First-principles data

Within HSE06, HfRuCoAl (Imm2) is found to have a mean atomic volume of 14.2 Å^3/atom.

Within B1WC, the point defect Zn_Tl in ordered TlTe0.5S1.5 (No. 62) (1 in 8) is found to have a calculated largest energy gap near the Fermi level of 0.474 eV and a calculated energy of the lowest unoccupied state relative to the highest occupied state of 0.000 eV. As measured, undoped TlTe0.5S1.5 (Pnma) has a smallest direct gap of 1.61 eV (UV/Vis/NIR absorption).

CaBi2O4 (No. 43) was studied in MACE-MPA-0 (machine-learned potential) (remark: without LO-TO splitting), where its highest-frequency Γ mode without LO–TO splitting equals 559 cm^-1.

Within PBEsol, a (100)-oriented Pd3Ni surface (No. 139) (3.8 Å film) is found to have a work function Φ of 5.10 eV.

YCoIr4 (Cmmm) was studied in PBEsol, where its average nearest-neighbor distance around Ir (CN = 6) equals 2.586 Å.

Co2Ti3Ge4 (No. 12) was studied in r²SCAN, where its lattice parameter a equals 9.909 Å, its b-axis lattice constant equals 3.856 Å, its cell length c equals 7.385 Å, its density ρ equals 6.974 g/cm³, its mean nearest-neighbour (NN) spacing equals 2.390 Å and its β (conventional cell) equals 111.3 °.

Within AM05, a (100)-oriented PdAuAg4 surface (No. 12) (4.3 Å film) is found to have a density of states within about 0.2 eV of the Fermi energy of 0.331 states/eV per atom.

The point defect Rb_Ba in Ba2HfTaO6 (No. 225) (1 in 8) was studied in HSE06, where its substitution energy equals 0.64 eV.

a (10-11)-oriented W7Cr6 surface (No. 166) (4.1 Å film) was studied in PBEsol, where its density of states within about 0.2 eV of the Fermi energy equals 1.260 states/eV per atom, its spin polarization near E_F equals 19.10 % and its maximum local spin moment equals 1.985 μB.

Within SCAN+rVV10, LaRh6Ge3As (No. 187) is found to have a density of states within about 0.4 eV of the Fermi energy of 0.377 states/eV per atom.

BaTiS4 (No. 15) was studied in PBEsol, where its lowest ω_opt(Γ) (< 0 if imaginary) equals 51.27 cm^-1.

Within SOGGA, TaNbMo10 (C2/m) is found to have a density of states within about 0.4 eV of the Fermi energy of 0.549 states/eV per atom.

LaY5As6 (No. 12) was studied in HSE06, where its density of states within about 0.4 eV of the Fermi energy equals 0.061 states/eV per atom.

Within PBEsol, ScNiAl4 (No. 11) (remark: doubtful: it relaxed to a cell whose proportions differ from the given one's by over 8%; without LO-TO splitting) is found to have a highest-frequency Γ mode without LO–TO splitting of 417 cm^-1.

LaRhCoAs2 (No. 129) was studied in SevenNet-0 (machine-learned potential), where its ΔH_f equals -0.91 eV atom⁻¹.

Within PET-OMAD-S (machine-learned potential), Hf2CS (No. 160) is found to have an elastic constant C44 of 133.7 GPa and a Voigt-Reuss-Hill Poisson ratio ν_VRH of 0.225.

Sn substituting for Cd in wurtzite CdS (P63mc) (1 in 24) was studied in PBEsol, where its calculated energy of the lowest unoccupied state relative to the highest occupied state equals 0.552 eV.

The point defect Au_Zn in CuZnRhO4 (No. 74) (1 in 4) was studied in r²SCAN, where its substitution energy equals 4.04 eV.

The point defect Br_S (site 1 of 2) in a sheet of ZrTiSnS6 (1 in 24) was studied in HSE06, where its calculated largest energy gap near the Fermi level equals 1.068 eV and its maximum local spin moment equals 0.212 μB.

Within HISS, a (110)-oriented Tl2ReCl2Br4 surface (No. 12) (5.7 Å film) (remark: not the ground state) is found to have an ionization potential (IP) of 7.25 eV.

The (010) surface of Ni2Si (Pmmn) (5.6 Å film) was studied in r²SCAN, where its work function Φ equals 4.98 eV. Experimentally, Ni2Si (Pnma) has a work function of 4.9 eV.

The (010) surface of CeCoC2 (Cc) (5.2 Å film) was studied in HISS (remark: doubtful: this k-mesh is coarse for a metal), where its ionization potential (IP) equals 3.39 eV.

Within PET-MAD-S 1.6 (machine-learned potential), Ag7Al3 (P-1) is found to have a mean atomic volume of 16.6 Å^3/atom.

V4N2PAs (P-6m2) was studied in PET-OMat-S (machine-learned potential), where its elastic constant C44 equals 124.0 GPa, its Voigt-Reuss-Hill Poisson ratio ν_VRH equals 0.318, its longitudinal wave velocity of the polycrystalline aggregate equals 7.103 km/s, its polycrystalline transverse sound velocity equals 3.666 km/s and its Θ_D (elastic) equals 541.8 K.